Li3Nd2(BO3)3 (P21/c): calculated and measured properties

Volume: calculated: DFT (r2SCAN) 10.3 Å³/atom; r²SCAN+rVV10 10.18 Å³/atom | experiment: 10.29 Å³/atom (diffraction)